{"formula": "CuGaAsBr", "sg": "I2₁2₁2₁", "xc": "PET-MAD-S 1.6 (machine-learned potential)", "volume [Å³ per atom]": 23.6}
{"formula": "wurtzite AlAs", "case": "+1% isotropic strain within the (0001) plane", "xc": "PBE+D3(BJ)", "volume [Å³ per atom]": 23.2, "experimental value": "unstrained AlAs (F-43m): volume 22.67 Å³/atom (diffraction)"}
{"formula": "ordered W₀.₆Mo₀.₄N", "sg": "Cm", "case": "+1% isotropic strain within the (100) plane", "xc": "GGA-PBEsol", "volume [Å³ per atom]": 10.1}
{"formula": "Al₆WO₁₂", "sg": "R3̄", "xc": "GGA-PBEsol", "volume [Å³ per atom]": 9.1}
{"formula": "akimotoite (MgSiO₃)", "xc": "MACE-MPA-0+D3(BJ) (machine-learned potential)", "volume [Å³ per atom]": 8.8, "experimental value": "volume 8.75 Å³/atom (diffraction)"}
{"formula": "ordered In₀.₅Ga₀.₅S₀.₅Se₀.₅", "sg": "P6̄m2", "xc": "r2SCAN+D4", "volume [Å³ per atom]": 25.6}
{"formula": "HfSnSe₄", "sg": "P3̄m1", "xc": "CHGNet 0.3.0+D3(BJ) (machine-learned potential)", "volume [Å³ per atom]": 24.3}
{"formula": "SmFe₄Al₈", "sg": "I4/mmm", "xc": "GGA-PBE", "volume [Å³ per atom]": 14.8}